First-principles data

With DFT (r2SCAN), we obtain for rhombohedral Ta₂Co₃NiSi₆ [R3m] a lattice parameter along the a axis of 3.831 Å, a c-axis length of 39.11 Å, a crystal density of 7.678 g/cm^3, a mean nearest-neighbour (NN) spacing of 2.314 Å, a shortest Ni–neighbor distance in the first coordination shell of 2.343 Å and a longest Ni–neighbour distance in the first coordination sphere of 2.356 Å.

Calculations on tetragonal Ba₂AgAu₄Sb₃ [P4̄m2] (+2.25% strain along [110], no Poisson relaxation) with MACE-MPA-0 (machine-learned potential) yield a strain energy of 2.506 meV/atom and a uniaxial tensile stress (negative in compression) of 1.308 GPa.

Calculations on hexagonal PtZn₂Al [P6₃/mmc] with OFR2 yield a DOS near EF (about ±0.2 eV) of 0.219 states/eV per atom.

Calculations on Hg5S2Se2Te [C2/m] with rev-vdW-DF2 yield a computed band-gap energy of 0.0 eV.

Calculations on orthorhombic BaBiLiSSe₂ [Cmcm] with rSCAN yield a computed band-gap energy of 1.6 eV.

Calculations on monoclinic Ba₄Sn₃Ge₉ [Cm] (+1.6% [001] uniaxial strain) with hybrid DFT (HSE06) yield a computed band-gap energy of 0.0 eV.

Calculations on RbErS2 [P63/mmc] with DFT-PBEsol yield a volume per atom of 26 A^3/atom. As measured, RbErS2 (R-3m) has a volume of 26.67 Å³/atom (293 K, diffraction).

With PET-OMat-S (machine-learned potential), we obtain for tetragonal Ru₂VO₆ [P4₂/mnm] (remark: doubtful: it relaxed to a cell whose proportions differ from the given one's by over 8%) an incompressibility of 217 GPa.

Calculations on Au2ZnIn3 [Pn-3m] with DFT (r2SCAN) yield a formation energy per atom of -0.3 eV per atom.

Calculations on Cs2BaClI3 [Immm] with DFT (r2SCAN) (remark: doubtful) yield a harmonic average of the effective mass of holes over crystal directions of 2.353 m0.

Calculations on CdCl2-type MgCl₂ with rev-vdW-DF2 yield a GH of 13.61 GPa, a VRH Young's modulus of 34.38 GPa, a C11 of 73.03 GPa, a C12 of 18.59 GPa and a C13 of 8.64 GPa.

With DFT (r2SCAN), we obtain for tetragonal Pd₁₂AuPb₃ [P4/mmm] (remark: doubtful: two programs disagree under PBEsol) a n at 193 nm of 1.206.

With DFT-PBEsol, we obtain for trigonal CdZnO₂ [P3m1] (-1% [11̄00] uniaxial strain) a strain energy of 0.350 meV/atom and a uniaxial tensile stress (negative in compression) of -0.716 GPa.

With MACE-MPA-0 (machine-learned potential), we obtain for trigonal LaGaN₂ [P3₁21] (-1.2% [0001] uniaxial strain) a strain energy of 0.910 meV/atom and a uniaxial tensile stress (negative in compression) of -1.569 GPa.

With rev-vdW-DF2, we obtain for monoclinic TiPtTe₄ [P2/m] (at a pressure of 4 GPa) a volume per atom of 25 A^3/atom.

Calculations on tetragonal Sc₃HfCd₄ [P4/mmm] with DFT (r2SCAN) yield an incompressibility of 81 GPa.

With MS-PBEl, we obtain for trigonal Pb₂Cd₃SnS₆ [P3m1] (keeping the Pb₂Cd₃SnSe₆ lattice) (remark: doubtful: a control may not isolate what it is meant to, or may not be quite as described) a median energy of optical excitations of 3.647 eV.

With AM05, we obtain for orthorhombic FeNi₇B₄ [Cmm2] (sheared by +1.5% between the [001] and [010] axes) a DOS near EF (about ±0.4 eV) of 0.707 states/eV per atom, a spin polarization near the Fermi level of -11.00 % and a highest spin moment of any atom of 1.615 μB.

Calculations on trigonal CsAlAsH [P3m1] (+2.4% biaxial strain parallel to (0001)) with hybrid DFT (HSE06) yield a me* of 0.18 m0.

Calculations on tetragonal Lu₄CuIn₃ [P4/mmm] (+0.8% biaxial strain parallel to (001)) with SG4 (remark: doubtful) yield a DOS near EF (about ±0.2 eV) of 0.682 states/eV per atom.

With DFT (r2SCAN), we obtain for cubic HfTiCl₆ [Fm3̄m] (remark: doubtful) a Hill-averaged Poisson ratio of 0.260, a vt (polycrystal) of 2.833 km s⁻¹ and a Debye temperature from elastic constants of 301.8 K.

With DFT-PBEsol, we obtain for cubic TlMnBr₃ [Pm3̄m] a net magnetization of 0.0 μB per atom.

With PET-OMAD-S+D3(BJ) (machine-learned potential), we obtain for monoclinic Sc₂InAlN₄ [Cm] an incompressibility of 204 GPa.

Calculations on triclinic Cu₂Ga₂SSe₃ [P1] with PET-OMat-S+D3(BJ) (machine-learned potential) yield a volume per atom of 21 A^3/atom.

With SevenNet-l3i5 (machine-learned potential), we obtain for Cu2CdPbSeS3 [P1] a GH of 13.11 GPa, a VRH Young's modulus of 36.46 GPa, a Hill-averaged Poisson ratio of 0.390, a longitudinal acoustic velocity (polycrystalline average) of 3.630 km s⁻¹, a vt (polycrystal) of 1.542 km s⁻¹ and a Debye temperature from elastic constants of 181.4 K.

With DFT-PBEsol, we obtain for trigonal Pb₃Si₄C₅ [P3m1] a formation energy per atom of 1.0 eV per atom.

Calculations on YTiPt2 [P4/mmm] with PET-OMAD-S (machine-learned potential) (remark: without LO-TO splitting) yield a highest-frequency Γ mode without LO–TO splitting of 311 1/cm.

Calculations on FeCoPtNi [Pmmm] with EAM (force field) yield an incompressibility of 185 GPa.

Calculations on β-oxygen (O) with rev-vdW-DF2 yield a volume per atom of 18 A^3/atom.

With hybrid DFT (HSE06), we obtain for rhombohedral CoPd₂PtS₆ [R3̄] (keeping the CoPd₂PtSe₆ lattice) a computed band-gap energy of 0.0 eV.

With PET-OMAD-S (machine-learned potential), we obtain for IrCu2Al4 [Cmmm] a GH of 78.64 GPa, a VRH Young's modulus of 197.4 GPa, a Hill-averaged Poisson ratio of 0.255, a longitudinal acoustic velocity (polycrystalline average) of 5.803 km s⁻¹, a vt (polycrystal) of 3.327 km s⁻¹ and a Debye temperature from elastic constants of 453.7 K.

With hybrid DFT (HSE06), we obtain for orthorhombic Hg₂MnPN₄ [Fmm2] a net magnetization of 0.0 μB per atom.